Relaxed structures from a DFT study of Ag on Mg's site in MgAl2O4 (Fd-3m)

They can include metastable forms and reference structures, such as a clean host or a free molecule. Learned potentials proposed many of the starting structures, and made any amorphous part.

A periodic cell (AgAl24Mg11O48, net moment 1 μB), relaxed in HSE06 with forces of up to 0.17 eV/Å left:
84
Lattice="-8.0847 -4.0424 4.0424 -4.0424 4.0424 8.0847 -4.0424 8.0847 -4.0424" pbc="T T T"
Al -4.05 6.065 -2.009
O -5.962 6.172 -1.899
O -9.888 3.923 -0.216
O -4.156 6.173 -0.094
O -5.981 7.965 -0.072
Al -2.058 2.02 -0.026
Al -8.035 4.043 -0.022
Al -6.059 6.067 0.011
O -3.945 1.9 0.105
O -6.152 4.152 0.111
O -7.96 5.949 0.119
Mg -7.06 1.006 0.999
Ag -11.113 5.034 1.007
Mg -7.079 9.107 1.019
O -3.949 0.102 1.91
O -10.22 1.94 1.897
O -2.148 1.906 1.9
O -7.955 4.15 1.907
O -6.156 5.945 1.923
Al -2.062 -0.003 2.044
Al -4.05 2.015 2.019
Al -6.056 4.033 2.022
Al -8.041 6.065 2.042
Al -10.085 8.089 2.031
O -8.199 -0.1 2.109
O -5.951 2.123 2.129
O -4.153 3.921 2.126
O -8.173 7.987 2.145
O -12.333 3.925 2.228
O -9.895 6.193 2.223
Mg -5.06 -1.038 3.039
Mg -9.091 3.043 3.026
Mg -5.053 7.082 3.037
O -8.285 -1.899 3.835
O -10.01 -0.1 3.919
O -4.153 2.121 3.926
O -5.949 3.918 3.928
O -9.973 7.988 3.944
Al -8.095 0.005 4.024
Al -6.059 2.011 4.038
Al -4.039 4.027 4.029
O -8.155 6.191 3.962
Al -8.071 8.099 4.046
O -7.969 1.905 4.148
Al -12.139 4.045 4.082
Al -10.075 6.065 4.077
O -6.165 8.217 4.149
O -6.179 0.091 4.157
O -10.21 4.15 4.162
O -11.997 5.95 4.158
O -7.958 10.029 4.16
Mg -7.07 5.031 5.048
Mg -11.099 9.107 5.038
Mg -11.119 1.007 5.057
O -7.961 0.091 5.94
O -3.921 4.148 5.93
O -6.168 1.906 5.95
O -12.007 4.151 5.965
O -10.194 5.945 5.961
O -7.969 8.217 5.952
Al -8.08 2.011 6.058
Al -10.096 4.033 6.062
Al -12.106 6.067 6.058
O -5.982 6.188 6.136
O -12.189 7.965 6.136
O -9.989 2.123 6.167
O -8.19 3.918 6.169
O -14.016 6.171 6.154
Mg -9.079 -1.038 7.058
Mg -5.045 3.048 7.072
Mg -9.081 7.082 7.064
O -8.193 2.122 7.964
O -9.99 3.92 7.965
O -12.211 6.171 7.961
Al -10.1 2.014 8.069
Al -8.088 4.028 8.079
Al -14.126 6.066 8.067
O -10.208 0.101 8.168
O -12.013 1.9 8.174
O -6.187 4.148 8.197
O -10.217 1.905 9.971
Al -10.074 -0.004 10.056
Al -12.143 2.019 10.061
Al -14.148 4.054 10.097

A periodic cell (AgAl24Mg11O48, charge -1), relaxed in HSE06 with forces of up to 0.23 eV/Å left:
84
Lattice="-8.0847 -4.0424 4.0424 -4.0424 4.0424 8.0847 -4.0424 8.0847 -4.0424" pbc="T T T"
Al -4.057 6.056 -2.008
Al -6.084 8.064 -1.999
O -5.994 6.139 -1.889
O -9.891 3.833 -0.222
O -4.177 6.137 -0.07
O -5.993 7.951 -0.072
Al -2.034 2.034 -0.017
Al -8.071 4.021 -0.018
Al -6.074 6.053 0.01
O -3.943 1.91 0.11
O -6.172 4.136 0.117
O -7.971 5.937 0.121
Mg -7.05 1.009 1
Ag -11.116 5.048 1.007
Mg -7.082 9.103 1.002
O -3.953 0.097 1.92
O -10.222 1.912 1.899
O -2.151 1.905 1.91
O -7.963 4.145 1.912
O -6.175 5.942 1.925
Al -4.046 2.013 2.023
Al -6.068 4.037 2.023
Al -8.075 6.073 2.037
Al -10.085 8.1 2.037
O -8.207 -0.072 2.09
O -5.95 2.13 2.133
O -4.157 3.924 2.135
O -8.16 8.011 2.147
O -12.345 3.832 2.233
O -9.895 6.274 2.227
Mg -9.121 3.049 3.002
Mg -5.059 7.08 3.03
Mg -5.081 -1.045 3.064
O -8.296 -1.808 3.827
O -10.033 -0.074 3.916
O -4.156 2.133 3.927
O -5.949 3.927 3.93
Al -8.1 0.017 4.022
Al -6.064 2.024 4.044
Al -4.036 4.037 4.037
Al -10.085 6.074 4.047
O -8.158 6.192 3.964
O -9.975 8.012 3.962
Al -8.078 8.098 4.044
O -7.978 1.927 4.144
Al -12.14 4.022 4.052
O -6.169 8.207 4.145
O -6.175 0.129 4.154
O -10.21 4.146 4.159
O -12.001 5.938 4.151
O -7.967 9.999 4.156
Mg -7.074 5.038 5.049
Mg -11.12 9.104 5.041
Mg -11.123 1.009 5.072
O -7.969 0.13 5.948
O -3.923 4.153 5.931
O -10.197 5.942 5.947
O -6.165 1.929 5.959
O -12.005 4.136 5.951
Al -12.113 6.053 6.049
Al -14.122 8.063 6.039
O -7.977 8.206 5.953
Al -8.079 2.025 6.057
Al -10.1 4.037 6.054
O -14.011 6.139 6.128
O -5.988 6.192 6.135
O -12.195 7.951 6.128
O -9.99 2.129 6.173
O -8.192 3.927 6.174
Mg -9.059 -1.045 7.042
Mg -5.023 3.062 7.099
Mg -9.093 7.081 7.064
O -12.192 6.136 7.946
O -8.195 2.134 7.966
O -9.987 3.924 7.965
Al -10.1 2.014 8.077
Al -8.085 4.039 8.087
Al -14.13 6.057 8.064
O -10.203 0.098 8.17
O -12.013 1.908 8.18
O -6.191 4.151 8.2
O -10.213 1.904 9.972
Al -12.14 2.036 10.089
Al -14.154 4.057 10.095

A periodic cell (AgAl24Mg11O48, charge +3, net moment 2 μB), relaxed in HSE06 with forces of up to 0.19 eV/Å left:
84
Lattice="-8.0847 -4.0424 4.0424 -4.0424 4.0424 8.0847 -4.0424 8.0847 -4.0424" pbc="T T T"
Al -2.017 4.016 -2.007
Al -4.052 5.979 -2.022
O -5.955 6.134 -1.913
O -9.996 3.908 -0.119
O -4.132 6.158 -0.119
O -5.93 7.976 -0.117
Al -2.104 1.989 0.016
Al -8.02 4.042 0.015
Al -6.007 6.053 -0.026
O -3.959 1.894 0.139
O -6.147 4.134 0.147
O -7.869 5.946 0.072
Mg -7.069 1.001 1.039
Mg -7.065 9.117 0.989
Ag -11.157 5.058 1.147
O -9.995 6.712 1.223
O -3.95 0.113 1.92
O -10.218 1.878 1.923
O -2.131 1.893 1.923
O -8.017 4.237 1.898
O -6.112 5.98 1.899
Al -7.924 6.145 1.937
Al -2.074 -0.024 2.024
Al -4.056 2.015 2.046
Al -6.041 4.076 2.014
O -12.297 3.818 2.138
O -4.155 3.919 2.143
O -8.169 -0.141 2.193
O -5.981 2.139 2.191
O -8.188 8.024 2.161
Mg -4.938 -1.156 2.917
Mg -9.078 3.03 3.022
Mg -5.013 7.085 3.036
O -8.316 6.156 3.804
O -8.263 -1.922 3.919
O -5.965 4.052 3.921
O -10.032 7.913 3.927
O -10.008 -0.134 3.956
O -4.204 2.143 3.955
Al -4.018 4.071 4.027
Al -8.058 8.077 4.044
Al -8.167 0.016 4.077
O -7.89 1.87 4.129
Al -6.064 2.263 4.056
Al -12.127 4.026 4.08
O -10.212 4.188 4.13
O -11.966 5.957 4.125
O -6.169 8.148 4.168
O -7.98 9.962 4.158
O -6.124 -0.315 4.27
Al -10.111 6.059 4.278
Mg -7.125 5.12 5.042
Mg -11.128 1 5.072
Mg -11.14 9.08 5.068
O -6.154 1.983 5.92
O -3.929 4.155 5.937
O -7.981 8.129 5.936
O -7.943 0.155 5.955
O -12.005 4.171 5.956
Al -8.11 2.058 6.067
Al -10.114 4.022 6.104
O -10.227 5.95 6.053
Al -12.156 6.059 6.114
Al -6.051 0.223 6.216
O -9.99 2.135 6.156
O -8.208 3.946 6.156
O -14.041 6.172 6.196
O -5.953 6.167 6.189
O -12.255 7.966 6.206
Mg -9.086 -1.008 7.06
Mg -5.018 3.081 7.108
Mg -9.08 7.076 7.131
O -8.188 2.128 7.966
O -9.999 3.913 7.989
O -12.263 6.18 8.017
Al -10.097 2.011 8.078
Al -8.098 4.037 8.087
Al -14.158 5.999 8.108
O -10.208 0.095 8.174
O -11.994 1.917 8.181
O -6.196 4.143 8.207
O -10.221 1.875 9.983
Al -10.122 -0.014 10.053
Al -12.125 2.003 10.052

A periodic cell (AgAl24Mg11O48, charge +1), relaxed in HSE06 with forces of up to 0.10 eV/Å left:
84
Lattice="-8.0847 -4.0424 4.0424 -4.0424 4.0424 8.0847 -4.0424 8.0847 -4.0424" pbc="T T T"
Al -4.027 6.088 -2.03
O -5.935 6.198 -1.917
O -9.975 3.994 -0.126
O -4.135 6.202 -0.124
O -5.947 7.989 -0.106
Al -2.128 1.992 -0.042
Al -8.059 4.068 0.005
Al -6.042 6.08 -0.006
O -3.976 1.889 0.101
O -6.156 4.169 0.106
O -7.954 5.968 0.133
Mg -7.083 1.002 0.994
Ag -11.113 5.469 1.007
Mg -7.066 9.098 1.025
O -3.94 0.093 1.902
O -10.211 1.924 1.912
O -2.144 1.906 1.879
O -7.932 4.149 1.922
O -6.125 5.95 1.911
Al -2.035 0.011 2.014
Al -4.056 1.994 2.015
Al -6.044 4.021 2.01
Al -10.076 8.129 2.047
O -8.201 -0.136 2.128
O -5.96 2.099 2.134
O -4.15 3.899 2.116
O -12.249 3.992 2.148
Al -7.973 6.047 2.055
O -8.195 7.957 2.138
O -9.838 6.061 2.283
Mg -5.039 -1.039 3.012
Mg -9.099 3.058 3.024
Mg -5.049 7.094 3.032
O -8.349 -2.034 3.772
O -9.994 -0.136 3.921
O -4.161 2.095 3.924
O -5.947 3.905 3.92
O -9.985 7.957 3.928
Al -8.114 0.043 4.008
Al -6.061 2.011 4.031
Al -4.039 4.009 4.018
O -8.148 6.194 3.975
O -7.974 1.897 4.149
Al -12.119 4.067 4.062
Al -10.067 6.047 4.149
Al -8.066 8.095 4.057
O -6.166 8.22 4.147
O -6.199 0.022 4.173
O -10.201 4.15 4.191
O -11.989 5.967 4.168
O -7.971 10.011 4.152
Mg -11.128 1.001 5.04
Mg -7.074 5.005 5.048
Mg -11.099 9.097 5.057
O -7.949 0.02 5.922
O -6.176 1.898 5.947
O -3.946 4.136 5.911
O -12.016 4.169 5.965
O -10.212 5.95 5.997
Al -6.077 8.09 6.046
O -7.976 8.22 5.957
Al -8.092 2.012 6.061
Al -10.112 4.02 6.08
Al -12.128 6.08 6.081
O -5.997 6.187 6.124
O -9.989 2.098 6.163
O -8.202 3.905 6.175
O -14.04 6.2 6.189
O -12.23 7.989 6.177
Mg -9.11 -1.04 7.082
Mg -5.047 3.049 7.076
Mg -9.09 7.093 7.074
O -8.198 2.094 7.961
O -10.008 3.899 7.974
O -12.248 6.204 7.988
O -12.022 1.89 8.146
Al -10.107 1.994 8.066
Al -8.105 4.008 8.082
Al -14.153 6.086 8.096
O -10.219 0.093 8.181
O -6.213 4.136 8.177
O -10.242 1.908 9.978
Al -12.164 1.992 9.994
Al -10.11 0.013 10.086

A periodic cell (AgAl24Mg11O48, charge +3, net moment 2 μB), relaxed in DD-RSH-CAM with forces of up to 0.13 eV/Å left:
84
Lattice="-8.0847 -4.0424 4.0424 -4.0424 4.0424 8.0847 -4.0424 8.0847 -4.0424" pbc="T T T"
Al -4.056 5.995 -2.019
O -5.96 6.132 -1.909
O -9.984 3.896 -0.132
O -4.138 6.16 -0.115
O -5.935 7.975 -0.111
Al -2.105 1.986 0.016
Al -8.003 4.043 0.018
Al -6.005 6.059 -0.029
O -3.952 1.891 0.142
O -6.145 4.138 0.148
O -7.863 5.943 0.083
Mg -7.068 1.003 1.041
Mg -7.069 9.122 0.994
Ag -11.166 5.065 1.158
O -10.009 6.724 1.22
O -3.941 0.111 1.918
O -10.224 1.873 1.918
O -2.14 1.888 1.919
O -8.006 4.238 1.894
O -6.114 5.975 1.896
Al -7.916 6.143 1.944
Al -2.062 -0.025 2.028
Al -4.054 2.013 2.047
Al -6.031 4.078 2.011
O -12.306 3.819 2.145
O -4.155 3.919 2.148
O -8.174 -0.144 2.193
O -5.973 2.147 2.192
O -8.188 8.015 2.163
Mg -4.937 -1.159 2.922
Mg -9.085 3.035 3.018
Mg -5.012 7.082 3.037
O -8.32 6.155 3.809
O -8.278 -1.917 3.911
O -10.007 -0.134 3.949
O -5.96 4.047 3.915
O -10.033 7.91 3.917
O -4.206 2.152 3.951
Al -4.016 4.073 4.024
Al -8.06 8.075 4.041
Al -8.171 0.02 4.072
O -7.885 1.87 4.129
Al -6.063 2.27 4.052
Al -12.134 4.025 4.076
O -10.219 4.194 4.141
O -11.965 5.956 4.137
O -6.173 8.151 4.168
O -7.977 9.954 4.162
O -6.129 -0.331 4.271
Al -10.113 6.06 4.286
Mg -7.12 5.113 5.047
Mg -11.127 1.001 5.071
Mg -11.141 9.079 5.067
O -7.944 0.163 5.946
O -6.155 1.97 5.912
O -3.923 4.16 5.931
O -7.98 8.142 5.931
O -12.005 4.172 5.955
Al -8.113 2.057 6.069
Al -10.117 4.021 6.109
O -10.228 5.95 6.051
Al -12.156 6.056 6.116
Al -6.063 8.057 6.077
Al -6.051 0.213 6.208
O -9.988 2.139 6.161
O -8.213 3.939 6.16
O -14.035 6.18 6.201
O -5.953 6.173 6.189
O -12.256 7.962 6.214
Mg -9.087 -1.01 7.057
Mg -5.017 3.083 7.108
Mg -9.074 7.076 7.13
O -8.19 2.13 7.963
O -9.994 3.912 7.988
O -12.268 6.187 8.012
Al -10.095 2.017 8.077
Al -8.097 4.035 8.089
Al -14.16 5.986 8.11
O -10.209 0.101 8.175
O -11.989 1.913 8.184
O -6.203 4.144 8.209
Al -10.121 -0.011 10.041
O -10.218 1.87 9.976
Al -12.123 2.004 10.049

A periodic cell (AgAl24Mg11O48, charge +2, net moment 3 μB), relaxed in DD-RSH-CAM:
84
Lattice="-8.0847 -4.0424 4.0424 -4.0424 4.0424 8.0847 -4.0424 8.0847 -4.0424" pbc="T T T"
Al -4.036 5.972 -2.025
O -5.931 6.181 -1.917
O -9.951 3.883 -0.154
O -4.139 6.189 -0.133
O -5.931 7.975 -0.128
Al -2.103 2.01 0.002
Al -8 4.046 0
Al -6.041 6.069 -0.011
O -3.947 1.897 0.119
O -6.152 4.165 0.107
O -7.958 5.949 0.111
Mg -7.069 1.008 1.015
Ag -11.117 5.049 1.006
Mg -7.077 9.098 1.001
O -3.949 0.11 1.908
O -10.222 1.889 1.901
O -2.135 1.892 1.897
O -7.965 4.172 1.892
O -6.149 5.953 1.891
Al -2.104 -0.003 2.016
Al -4.06 2.022 2.025
Al -6.039 4.039 2.02
Al -7.998 6.062 2.012
O -8.193 -0.133 2.144
O -5.956 2.143 2.134
O -4.148 3.92 2.122
O -8.209 7.957 2.126
O -12.276 3.883 2.171
O -9.955 6.222 2.167
Mg -5.065 -1.012 3.031
Mg -9.098 3.047 3.024
Mg -5.038 7.06 3.029
O -8.235 -1.865 3.887
O -9.979 -0.133 3.929
O -4.158 2.136 3.924
O -5.939 3.943 3.917
O -8.213 6.163 3.909
O -9.996 7.957 3.914
Al -8.082 0.092 4.041
Al -6.06 2.049 4.032
Al -4.04 4.033 4.016
Al -8.088 8.059 4.034
Al -12.123 4.046 4.123
Al -10.111 6.062 4.124
O -6.186 0.124 4.16
O -7.971 1.938 4.151
O -10.231 4.171 4.158
O -12.011 5.949 4.164
O -6.178 8.16 4.157
O -7.963 9.974 4.159
Mg -7.073 5.043 5.049
Mg -11.122 9.098 5.045
Mg -11.107 1.008 5.054
O -7.963 0.124 5.936
O -6.178 1.937 5.945
O -3.914 4.158 5.943
O -7.966 8.16 5.945
O -12.016 4.165 5.97
O -10.231 5.953 5.973
Al -6.067 0.092 6.055
Al -8.09 2.049 6.063
Al -10.102 4.039 6.083
Al -12.134 6.069 6.081
Al -6.055 8.055 6.068
O -9.988 2.143 6.166
O -8.206 3.943 6.183
O -14.04 6.181 6.192
O -5.932 6.158 6.19
O -12.25 7.975 6.191
Mg -9.091 -1.012 7.057
Mg -5.048 3.039 7.074
Mg -9.094 7.06 7.084
O -8.199 2.136 7.964
O -10.001 3.92 7.975
O -12.256 6.189 7.984
Al -10.097 2.022 8.062
Al -8.107 4.033 8.083
Al -14.147 5.972 8.087
O -10.214 0.11 8.173
O -12.003 1.897 8.176
O -6.18 4.158 8.208
Al -10.106 -0.003 10.018
O -10.225 1.892 9.988
Al -12.12 2.01 10.019

A periodic cell (AgAl24Mg11O48, charge +1, net moment 2 μB), relaxed in DD-RSH-CAM with forces of up to 0.14 eV/Å left:
84
Lattice="-8.0847 -4.0424 4.0424 -4.0424 4.0424 8.0847 -4.0424 8.0847 -4.0424" pbc="T T T"
Al -4.034 6.011 -2.026
O -5.935 6.193 -1.911
O -9.97 3.912 -0.146
O -4.142 6.203 -0.128
O -5.93 7.987 -0.128
Al -2.075 2.01 -0.03
Al -8.014 4.058 0.006
Al -6.047 6.078 -0.001
O -3.944 1.895 0.109
O -6.15 4.169 0.108
O -7.957 5.953 0.117
Mg -7.076 1.008 1.007
Ag -11.114 5.141 1.009
Mg -7.072 9.103 1.007
O -3.949 0.106 1.901
O -10.222 1.913 1.901
O -2.139 1.892 1.891
O -7.951 4.159 1.901
O -6.154 5.954 1.9
Al -2.089 0.003 2.007
Al -4.055 2.017 2.013
Al -6.048 4.036 2.023
Al -8.03 6.071 2.048
Al -10.09 8.109 2.033
O -8.207 -0.12 2.122
O -5.954 2.129 2.13
O -4.154 3.919 2.122
O -8.178 7.981 2.145
O -12.268 3.912 2.153
O -9.884 6.192 2.239
Mg -5.06 -1.023 3.025
Mg -9.092 3.042 3.03
Mg -5.05 7.07 3.038
O -8.296 -1.921 3.826
O -10 -0.12 3.916
O -4.158 2.122 3.916
O -5.946 3.917 3.92
O -9.977 7.981 3.945
Al -8.095 0.023 4.027
Al -6.065 2.012 4.036
Al -4.048 4.027 4.022
O -8.162 6.189 3.96
Al -8.076 8.077 4.047
O -7.973 1.903 4.15
Al -12.116 4.058 4.109
Al -10.075 6.071 4.093
O -6.185 0.084 4.159
O -10.221 4.159 4.171
O -12.005 5.953 4.166
O -6.17 8.199 4.155
O -7.96 9.997 4.162
Mg -11.115 1.008 5.047
Mg -7.072 5.027 5.05
Mg -11.115 9.103 5.051
O -7.963 0.085 5.937
O -6.177 1.903 5.946
O -3.928 4.141 5.927
O -12.015 4.169 5.972
O -10.223 5.954 5.968
O -7.967 8.199 5.953
Al -8.086 2.012 6.058
Al -10.099 4.036 6.074
Al -12.124 6.078 6.075
O -5.977 6.179 6.145
Al -6.063 8.071 6.059
O -9.992 2.129 6.169
O -8.203 3.917 6.177
O -14.033 6.193 6.187
O -12.25 7.987 6.193
Mg -9.098 -1.023 7.063
Mg -5.052 3.031 7.071
Mg -9.084 7.07 7.072
O -8.206 2.122 7.964
O -10 3.919 7.969
O -12.251 6.203 7.981
Al -10.109 2.017 8.067
Al -8.101 4.027 8.075
Al -14.149 6.012 8.088
O -10.221 0.106 8.174
O -12.014 1.895 8.179
O -6.195 4.141 8.195
Al -10.115 0.003 10.034
O -10.231 1.892 9.983
Al -12.153 2.01 10.048

A periodic cell (AgAl24Mg11O48, net moment 1 μB), relaxed in DD-RSH-CAM with forces of up to 0.25 eV/Å left:
84
Lattice="-8.0847 -4.0424 4.0424 -4.0424 4.0424 8.0847 -4.0424 8.0847 -4.0424" pbc="T T T"
Al -4.041 6.036 -2.028
O -5.95 6.181 -1.908
O -9.884 3.857 -0.211
O -4.155 6.187 -0.123
O -5.96 7.965 -0.106
Al -2.064 2.033 -0.021
Al -8.049 4.029 -0.022
Al -6.062 6.067 0
O -3.944 1.903 0.109
O -6.159 4.158 0.109
O -7.957 5.946 0.115
Mg -7.058 0.999 1.007
Ag -11.159 5.029 1.036
Mg -7.071 9.1 1.003
O -3.95 0.107 1.907
O -10.218 1.925 1.896
O -2.156 1.905 1.902
O -7.951 4.155 1.905
O -6.161 5.948 1.907
Al -10.102 0.009 2.015
Al -2.075 0 2.027
Al -4.052 2.022 2.021
Al -6.059 4.038 2.021
Al -8.051 6.07 2.037
Al -10.083 8.099 2.039
O -8.201 -0.107 2.125
O -5.948 2.13 2.136
O -4.157 3.925 2.132
O -8.168 7.993 2.144
O -12.321 3.914 2.184
O -9.893 6.235 2.228
Mg -5.062 -1.028 3.041
Mg -9.087 3.037 3.021
Mg -5.049 7.078 3.034
O -8.304 -1.869 3.866
O -10.016 -0.09 3.917
O -4.158 2.129 3.924
O -5.944 3.921 3.926
O -9.962 7.998 3.949
Al -8.099 0.016 4.038
Al -6.06 2.016 4.043
Al -4.039 4.033 4.039
O -8.152 6.195 3.955
Al -8.067 8.094 4.039
Al -12.127 4.047 4.078
Al -10.069 6.074 4.064
O -6.183 0.102 4.163
O -7.967 1.906 4.155
O -10.21 4.151 4.154
O -11.992 5.941 4.152
O -6.163 8.211 4.155
O -7.953 10.009 4.157
Mg -11.103 9.105 5.042
Mg -11.125 1.018 5.055
Mg -7.067 5.037 5.051
O -7.961 0.109 5.947
O -3.924 4.152 5.936
O -10.197 5.936 5.945
O -7.964 8.208 5.948
O -6.17 1.91 5.951
O -11.999 4.145 5.951
Al -14.119 8.066 6.034
Al -8.08 2.014 6.064
Al -10.094 4.031 6.057
Al -12.104 6.061 6.052
O -14.004 6.152 6.143
O -5.975 6.192 6.149
O -12.193 7.954 6.138
O -9.986 2.127 6.175
O -8.193 3.918 6.174
Mg -9.081 -1.03 7.061
Mg -5.043 3.043 7.08
Mg -9.091 7.077 7.062
O -8.197 2.129 7.967
O -9.988 3.916 7.964
O -12.196 6.151 7.95
Al -10.101 2.012 8.08
Al -8.092 4.032 8.077
Al -14.116 6.053 8.06
O -10.212 0.104 8.185
O -12.011 1.902 8.19
O -6.196 4.158 8.197
O -10.223 1.899 9.985
Al -12.144 2.018 10.08

A periodic cell (AgAl24Mg11O48, charge -1), relaxed in DD-RSH-CAM with forces of up to 0.22 eV/Å left:
84
Lattice="-8.0847 -4.0424 4.0424 -4.0424 4.0424 8.0847 -4.0424 8.0847 -4.0424" pbc="T T T"
Al -4.06 6.057 -2.005
Al -6.082 8.062 -1.997
O -5.994 6.141 -1.884
O -9.882 3.825 -0.229
O -4.183 6.138 -0.069
O -5.993 7.946 -0.073
Al -2.033 2.037 -0.02
Al -8.072 4.018 -0.02
Al -6.077 6.052 0.01
O -3.938 1.907 0.113
O -6.178 4.139 0.121
O -7.971 5.933 0.125
Mg -7.05 1.009 0.998
Ag -11.116 5.047 1.007
Mg -7.081 9.102 1.003
O -3.945 0.103 1.913
O -10.226 1.912 1.896
O -2.152 1.902 1.906
O -7.961 4.148 1.909
O -6.18 5.939 1.923
Al -4.045 2.015 2.023
Al -6.07 4.037 2.023
Al -8.076 6.075 2.04
Al -10.083 8.097 2.039
O -8.211 -0.072 2.09
O -5.945 2.133 2.135
O -4.161 3.922 2.14
O -12.352 3.824 2.241
O -9.887 6.281 2.235
O -8.161 8.011 2.152
Mg -9.118 3.046 3.004
Mg -5.059 7.081 3.03
Mg -5.077 -1.042 3.06
O -8.303 -1.801 3.82
O -10.032 -0.074 3.911
O -4.158 2.136 3.924
O -5.948 3.922 3.927
Al -8.102 0.015 4.02
Al -6.063 2.022 4.042
Al -4.039 4.037 4.039
Al -10.082 6.076 4.046
O -8.159 6.197 3.963
O -9.971 8.012 3.961
Al -8.077 8.101 4.045
O -7.972 1.919 4.149
Al -12.142 4.019 4.051
O -6.172 8.212 4.148
O -6.178 0.13 4.157
O -10.213 4.148 4.161
O -11.997 5.934 4.152
O -7.963 9.999 4.16
Mg -7.074 5.04 5.049
Mg -11.119 9.103 5.042
Mg -11.125 1.009 5.071
O -7.965 0.131 5.945
O -12.001 4.139 5.946
O -3.921 4.157 5.929
O -10.2 5.939 5.942
O -6.17 1.921 5.953
Al -12.112 6.052 6.046
Al -14.12 8.061 6.041
O -7.975 8.212 5.95
Al -8.081 2.023 6.059
Al -10.099 4.037 6.053
O -14.007 6.139 6.128
O -5.988 6.198 6.136
O -12.196 7.947 6.128
O -9.988 2.132 6.178
O -8.195 3.922 6.175
Mg -9.062 -1.042 7.046
Mg -5.025 3.059 7.096
Mg -9.093 7.081 7.063
O -12.192 6.137 7.94
O -8.198 2.137 7.963
O -9.981 3.922 7.961
Al -10.1 2.016 8.078
Al -8.083 4.039 8.085
Al -14.128 6.058 8.062
O -10.209 0.104 8.178
O -12.01 1.905 8.185
O -6.192 4.155 8.202
O -10.217 1.901 9.971
Al -12.143 2.039 10.09
Al -14.155 4.06 10.094

A periodic cell (AgAl24Mg11O48, charge +1), relaxed in DD-RSH-CAM with forces of up to 0.18 eV/Å left:
84
Lattice="-8.0847 -4.0424 4.0424 -4.0424 4.0424 8.0847 -4.0424 8.0847 -4.0424" pbc="T T T"
Al -4.028 6.085 -2.029
O -5.931 6.2 -1.915
O -9.971 3.994 -0.129
O -4.139 6.203 -0.128
O -5.944 7.983 -0.108
Al -2.119 1.989 -0.038
Al -8.062 4.066 0.003
Al -6.041 6.079 -0.006
O -3.964 1.889 0.103
O -6.16 4.171 0.108
O -7.949 5.962 0.134
Mg -7.08 1.002 0.995
Ag -11.115 5.473 1.006
Mg -7.067 9.096 1.022
O -3.937 0.098 1.901
O -10.216 1.917 1.907
O -2.15 1.902 1.879
O -7.922 4.153 1.916
O -6.137 5.948 1.909
Al -2.032 0.011 2.014
Al -4.056 1.994 2.015
Al -6.042 4.022 2.009
O -8.202 -0.139 2.134
O -5.955 2.104 2.138
O -4.153 3.896 2.119
Al -7.982 6.044 2.052
O -8.202 7.954 2.139
O -12.254 3.991 2.153
O -9.845 6.044 2.277
Mg -5.039 -1.038 3.011
Mg -9.103 3.066 3.019
Mg -5.048 7.089 3.031
O -8.343 -2.05 3.779
O -9.988 -0.139 3.921
O -4.166 2.099 3.921
O -5.944 3.907 3.917
O -9.984 7.953 3.92
Al -8.117 0.057 4.005
Al -6.06 2.021 4.03
Al -4.04 4.01 4.016
O -8.155 6.194 3.968
Al -12.12 4.066 4.06
Al -10.071 6.044 4.14
Al -8.067 8.09 4.056
O -6.206 0.023 4.179
O -7.97 1.9 4.152
O -10.206 4.152 4.2
O -11.989 5.962 4.173
O -6.171 8.217 4.152
O -7.967 10.003 4.156
Mg -11.126 1.002 5.042
Mg -7.074 5.012 5.049
Mg -11.101 9.097 5.055
O -7.942 0.021 5.915
O -6.179 1.9 5.943
O -3.94 4.14 5.9
O -12.015 4.172 5.964
O -10.214 5.949 5.986
Al -6.075 8.086 6.048
O -7.97 8.217 5.952
Al -6.031 0.059 6.091
Al -8.092 2.021 6.062
Al -10.114 4.022 6.08
Al -12.129 6.08 6.082
O -5.991 6.188 6.132
O -9.984 2.104 6.167
O -8.206 3.907 6.179
O -14.038 6.2 6.192
O -12.231 7.984 6.178
Mg -9.111 -1.038 7.083
Mg -5.041 3.058 7.081
Mg -9.092 7.09 7.075
O -8.201 2.1 7.956
O -10.003 3.896 7.968
O -12.252 6.204 7.984
Al -10.106 1.995 8.066
Al -8.105 4.011 8.084
Al -14.152 6.084 8.096
O -10.222 0.098 8.187
O -12.019 1.889 8.159
O -6.221 4.14 8.181
O -10.243 1.902 9.971
Al -12.161 1.99 10.004
Al -10.108 0.011 10.09
